Calculated properties

## ZnSiN2 (space group R3m), -0.5% biaxial strain in the (10-10) plane
HSE06+D3(BJ) results
calculated band gap: 2.1 eV

## YHfIrZn (space group F-43m)
DFT (r2SCAN) results
density of states within about 0.2 eV of the Fermi level: 0.500 states/eV per atom
mean Fermi velocity: 3.995 10⁵ m/s
Drude plasma energy (mean over directions): 3.492 eV
resistivity times mean free path, ρλ (mean over directions): 17.32 10⁻¹⁶ Ω m²

## K2InI5 (space group No. 5)
DFT-PBEsol results
calculated smallest direct gap: 1.974 eV

## WRhCu4 (space group No. 216)
DFT (r2SCAN) results
resistivity at 300 K: 73 μΩ cm

## YCdSi (space group No. 189)
DFT (r2SCAN) results
formation energy: -0.5 eV per atom

## beryllium sulfide (space group No. 136), +4.5% biaxial strain in the (001) plane
LMBJ results
calculated smallest direct gap: 5.250 eV

## K2Pd3Te4 (space group No. 69)
PET-OMAD-S (machine-learned potential) results
shear modulus (Hill average): 7.47 GPa
Young's modulus (Hill average): 20.00 GPa
highest zone-centre vibration of the computed cell: 224.8 cm⁻¹
Poisson's ratio (Hill average): 0.339
longitudinal speed of sound in a polycrystal: 2.292 km/s
transverse speed of sound in a polycrystal: 1.131 km/s

## CsAuS2 (space group No. 127)
PET-MAD-S 1.6+D3(BJ) (machine-learned potential) results
volume: 29 Å³ per atom

## chalcopyrite AgAlS2 (space group I-42d), +1.2% biaxial strain in the (001) plane
DD-PBE0 results
calculated band gap: 3.2 eV
measured: unstrained AgAlS2 (chalcopyrite, I-42d): band gap 3.13 eV

## PbZn3Se2STe (space group No. 8)
hybrid DFT (HSE06) results
mean distance from the Pb site to its 4 nearest neighbours: 2.898 Å

## ordered Mg0.25Cd0.5Hg0.25S (space group No. 6), +1.2% uniaxial strain along [001]
DFT (r2SCAN) results
energy relative to the unstrained cell: 0.540 meV/atom
uniaxial stress, positive in tension: 0.587 GPa

## Al5BN6 (space group No. 157), +2% uniaxial strain along [0001]
AK13 results
calculated band gap: 5.7 eV

## tin dioxide (space group No. 62)
DFT-PBEsol results
volume: 13 Å³ per atom
measured: SnO2 (P42/mnm): volume 11.92 Å³/atom (diffraction)

## GaAl3As3Bi (space group R3m)
DFT-PBEsol results
elastic constant C33: 119.4 GPa
elastic constant C44: 30.20 GPa
Poisson's ratio (Hill average): 0.268
longitudinal speed of sound in a polycrystal: 4.695 km/s
transverse speed of sound in a polycrystal: 2.642 km/s
elastic Debye temperature: 299.9 K

## ZrIn2Zn (space group No. 139)
DFT-PBEsol results
elastic Debye temperature: 314.8 K

## Ga2GeSe (space group No. 122)
HISS results
calculated band gap: 1.6 eV